First-principles data

Crystal	Space group	Functional	Bulk modulus [GPa]	experiment
Heusler Pd2LiGe	-	PBEsol	142	-
monoclinic PdPt3Ge2Si2	Pm, No. 6	MACE-MPA-0 (machine-learned potential)	158	-
tetragonal LiNiO2 (lithium nickel oxide)	P4/mmm, No. 123	vdW-DF	150	-
rhombohedral Sc2SeTe2	R3m, No. 160	LDA	36	-
trigonal MoReS2Se2	P3m1, No. 156	PBE+D3(BJ)	56	-
CsCl-type LaZn	Pm-3m	PBE	47	-
Ru4GeSi3	R3	SevenNet-0 (machine-learned potential)	51	-
trigonal HgCd5S3Se3	P3m1, No. 156	Stillinger-Weber (force field)	57	-
In3GaP4	P-43m	PBE	63	-
monoclinic ScBiN2	C2/m, No. 12	PET-OMat-S (machine-learned potential)	132	-
orthorhombic MoW	Cmmm, No. 65	r2SCAN	297	-
monoclinic GeSi7C8	Pm, No. 6	PBEsol	218	-
rhombohedral In2Cd3O6	R3m, No. 160	MACE-MPA-0 (machine-learned potential)	113	-
orthorhombic Nb2Pd3S8	Pbam, No. 55	PET-OMat-S (machine-learned potential)	25	-
InGaAlSb3	P3m1	PBEsol	49	-
tetragonal NbAs (niobium arsenide)	I41md, No. 109	PBE	159	bulk modulus = 179.6 GPa (tetragonal, powder, 300 K, high-pressure XRD)
orthorhombic PbSnO3 (lead metastannate)	Cmcm, No. 63	PBE+D3(BJ)	94	-
orthorhombic ScTaO4 (scandium tantalate)	Cmmm, No. 65	SevenNet-l3i5 (machine-learned potential)	194	-
monoclinic ZnCd2MgO4	Pm, No. 6	SevenNet-0 (machine-learned potential)	103	-
trigonal MoWN2	P-3m1, No. 164	PBEsol	397	-
rhombohedral BiSbS3	R3m, No. 160	PBE+D3(BJ)	38	-
cubic InCa	Pm-3m, No. 221	PBEsol	38	-
rhombohedral InAuO2	R-3m, No. 166	MACE-MPA-0 (machine-learned potential)	108	-
tetragonal ZrSrO2Te	P4/mmm, No. 123	PBEsol	93	-
In4P2BiSb	Cm	PET-MAD-S 1.6 (machine-learned potential)	48	-
tetragonal TaCrC2	P4/mmm, No. 123	MACE-MPA-0 (machine-learned potential)	290	-
orthorhombic Ru3MoLi4P4	Amm2, No. 38	MACE-MPA-0 (machine-learned potential)	67	-
cubic Ga4SbP3	P-43m, No. 215	PBEsol	74	-
tetragonal ScFeLa2O6	P4/mmm, No. 123	CHGNet 0.3.0 (machine-learned potential)	168	-
trigonal ZrSiC2	P3m1, No. 156	PET-MAD-S 1.6 (machine-learned potential)	165	-
monoclinic PdNiSi2	P21, No. 4	PET-OMat-S (machine-learned potential)	157	-
Ti3SnC4	P-43m	GFN1-xTB (tight binding)	178	-